First-principles data

crystal, symmetry, system, functional, remark, result, experimental value
bismuth scandium telluride (BiScTe3), R3m, Te on the Bi site, r2SCAN+rVV10 with HSE06 band edges, further charges may be stable, PL band width W(300 K) for hole capture by the -2 state 0.31 eV, -
monoclinic HfO2, P21/c, Sn on Hf's site next to interstitial Cu, DFT (r2SCAN), -, charge-state transition level (3+/2+) referenced to the VBM 0.36 eV; charge-state transition level (2+/1+) referenced to the VBM 1.70 eV; charge-state transition level (1+/1−) referenced to the VBM 3.40 eV, -
Ag2GeTe3, Cmc21, "(110) slab, GeTe2 termination above Ag, from the bulk band edges", r2SCAN+rVV10, -, ionization potential 5.08 eV, -
Sc2Se2O10Te, P21/c, "(001) slab, O termination above O, Se and Te", DFT (r2SCAN), -, energy of occupied surface states above the valence band maximum 0.20 eV; isotropic surface stress f (tensile positive) 0.4 N/m, -
gamma-TeO2, P212121, "Cl on O's site, site 4a at 0.17 0.25 0.22, in the growth that favours it most", r2SCAN with HSE06 band edges, -, formation energy for E_F in the middle of the band gap 1.10 eV, -
barium nickel silicide (BaNi2Si), Pmmn, "(001) slab, Ba termination above Ni2Si", DFT (r2SCAN), -, isotropic surface stress f (tensile positive) 1.1 N/m, -
Sb4SiTe7, P-3m1, "(0001) slab, Te termination above Sb, Te and Si, from the bulk band edges", hybrid DFT (HSE06), -, electron affinity χ 4.08 eV, -
Bi2Sr2O2S3, C2/m, "F-on-S substitution, 4i site at (0.37, 0, 0.29)", r2SCAN with HSE06 band edges, further charges may be stable, charge-state transition level (1+/1−) referenced to the VBM 1.38 eV; charge-state transition level (1+/1−) under the CBM 0.70 eV, -
Y6TeO12, R-3, Te on the Y site, r2SCAN with HSE06 band edges, further charges may be stable, "zero-phonon line for electron capture in charge state +2 3.26 eV; d_FC (electron capture, initial charge state +2) 1.10 eV; mean phonon energy ħω for electron capture at q = +2 69 meV; lower-bound estimate of the Huang–Rhys parameter S for electron trapping in charge state +2 15.9; classical barrier for nonradiative electron capture in the +2 charge state 1.06 eV; luminescence peak if a centre of charge +2 captures an electron radiatively 2.16 eV", -
gallium arsenide, -, S-on-As substitution complexed with a Te-on-As substitution, DFT (r2SCAN), -, E_b (positive = bound) for S(As)¹⁺ + Te(As)¹⁺ → (S(As)-Te(As))²⁺ -0.26 eV, -
yttrium scandium oxide (YSc3O6), Ia-3, "(111) slab, 3 O termination above 6 O, from the bulk band edges", DFT (r2SCAN), -, ionization potential 6.43 eV, -
prilocaine, P-1, "Cl-on-O substitution, host decomposition products as atomic reservoirs", r2SCAN+rVV10 with HSE06 band edges, -, formation energy for E_F in the middle of the band gap 3.27 eV, -
barium pentatitanate, P21/c, -, DFT (r2SCAN), -, cell volume per atom 11.9 A^3/atom, volume 11.77 Å³/atom (diffraction)
ordered Ga0.25Al0.75N, P-43m, -, r2SCAN with HSE06 band edges, -, Fermi-level limit for hole doping measured upward from the top of the valence band 0.28 eV; n-type pinning energy below the conduction band minimum -0.67 eV, -
Lu2O2(O2), C2/m, "(001) surface, ending in O over Lu, from the bulk band edges", hybrid DFT (HSE06), -, ionization potential 6.73 eV, -
Sb2SeS2, R-3m, "(10-14) slab, Sb termination above S, from the bulk band edges", hybrid DFT (HSE06), -, electron affinity χ 4.14 eV, -
HT-clinoenstatite magnesium metasilicate, -, "Ce-on-Mg substitution, 4e (0, 0.74, 0.25), under optimal growth conditions for forming this defect", r2SCAN with HSE06 band edges, further charges may be stable, formation energy at the VBM for charge state +2 -4.37 eV; formation energy at the VBM for charge state +1 -2.38 eV; formation energy at the VBM for charge state 0 3.85 eV, -
spinel ZnGa2O4, Fd-3m, Zn vacancy, r2SCAN with HSE06 band edges, -, emission linewidth at room temperature for electron capture by the -1 charge state 0.66 eV, -
antimony(III) oxyfluoride, Pbca, -, hybrid DFT (HSE06), -, calculated monolayer band gap 4.96 eV, -
calcium silver oxide (CaAg2O4), I41/a, C-on-O substitution, r2SCAN with HSE06 band edges, -, unpaired-spin count for q = +1 1; unpaired-spin count for q = 0 0.00, -
intermetallic Y2Mg17, R-3m, "(10-11) slab, 2 Mg termination above Y, 2 Mg, Mg and Mg", DFT (r2SCAN), -, work function Φ 3.61 eV, -
BaHfSi3O9, P-6c2, "K on Ba's site, in the growth that favours it most", r2SCAN with HSE06 band edges, further charges may be stable, formation energy at the VBM for charge state 0 1.72 eV; formation energy at the VBM for charge state -1 3.04 eV, -
lanthanum diarsenide, P21/c, "C-on-As substitution, 4e (0.28, 0.62, 0.45), under optimal growth conditions for forming this defect", r2SCAN+rVV10 with HSE06 band edges, -, formation energy for E_F in the middle of the band gap 3.65 eV, -
HgAg4Ge2S7, Cc, Ge on the Hg site, r2SCAN with HSE06 band edges, further charges may be stable, charge-state transition level (2+/0) referenced to the VBM 0.68 eV; charge-state transition level (2+/0) under the CBM 0.95 eV, -
strontium scandate, Pnma, "(101) slab, a half layer of O termination above Sc and, on the other side, O termination above ScO, a half layer of O and SrO", DFT (r2SCAN), -, average surface energy 1.46 J/m2; energy of occupied surface states above the valence band maximum 0.36 eV; azimuthally averaged mean surface stress (tensile > 0) -0.3 N/m, -
RbSbS2, P-1, "S on Sb's site, site 2i at 0.31 0.42 0.85", r2SCAN+rVV10 with HSE06 band edges, -, unpaired-spin count for q = +1 0.00; unpaired-spin count for q = 0 1; unpaired-spin count for q = -1 0.00, -
barium magnesium fluoride (Ba6Mg7F26), Immm, -, DFT (r2SCAN), -, distance between the nearest magnesium and fluorine atoms 1.92 Å; distance between the nearest barium and fluorine atoms 2.60 Å, -
barium manganese germanide (BaMn2Ge2), I4/mmm, "neutral Ba vacancy, under barium-rich conditions", DFT (r2SCAN), -, defect formation energy (no ionic relaxation) 3.68 eV; variation of the total magnetic moment 0.0 Bohr magnetons, -
VK3O3S, P21/m, Mn-on-vanadium substitution, r2SCAN with HSE06 band edges, further charges may be stable, "zero-phonon transition energy for hole capture by the q = -1 defect 3.21 eV; Franck-Condon shift d_FC for capture of a hole by a center of charge -1 1.08 eV; ⟨ħω⟩ (h⁺ capture, initial q = -1) 57 meV; lower limit on the Huang–Rhys factor for hole capture by a center of charge -1 19.0; crossing-point barrier for nonradiative multiphonon hole capture by the center in charge state -1 1.05 eV; free-to-bound emission peak (radiative hole capture, initial q = -1) 2.13 eV", -
manganese iron gold nitride (MnFe2AuN), P4/mmm, "(100) slab, FeAu termination above MnFeN and, on the other side, MnFeN termination above FeAu", DFT (r2SCAN), -, average surface energy 1.62 J/m2; azimuthally averaged mean surface stress (tensile > 0) 2.4 N/m, -
Cu2GeO3, Cc, "(010) slab, O termination above Cu, from the bulk band edges", DFT (r2SCAN), -, ionization potential 4.87 eV, -
silver indium gallium selenide (Ag2InGaSe4), I-4, "Ag on the In site, under the most favorable growth conditions for the defect", r2SCAN+rVV10 with HSE06 band edges, further charges may be stable, formation energy for E_F in the middle of the band gap 0.96 eV, -